Calculated properties

Ca2RuCu3O6 (C2/m), in the unit cell of Ca2RuAg3O6; optPBE-vdW; density of states within about 0.4 eV of the Fermi level 0.639 states/eV per atom
Fe5Ir (Cmmm), 2.5 GPa; PBEsol+DMFT; largest lasting moment of a d shell in the paramagnet 2.020 μB; largest instantaneous moment of a d shell 2.465 μB
InGaAlSe3 (Cm); optB88-vdW (remark: doubtful: it includes the strain energy of another functional's geometry); energy of formation -0.64 eV/atom
ZrNbCu2Sn4 (Cm), 8 GPa; GGA-PBEsol; density of states within about 0.4 eV of the Fermi level 0.313 states/eV per atom
SrPbSn2O6 (I-42m), +1.5% equibiaxial strain in (100); GGA-PBEsol; theoretical band gap 1.40 eV
ScAgSe2 (P-421m); SevenNet-0 (machine-learned potential); energy of formation -1.08 eV/atom
InGa2NAsP (Pm), Pm order with 56% unlike pairs; MACE-MPA-0 (machine-learned potential); energy relative to the Pm order with 67% unlike pairs -2.929 meV/atom
CV2 (P-3m1), uniaxial [0001] strain of -2.4%; HSE; volume 10.3 Å³/atom; vs experiment: unstrained CV2 (Pbcn): volume 10.99 Å³/atom (diffraction)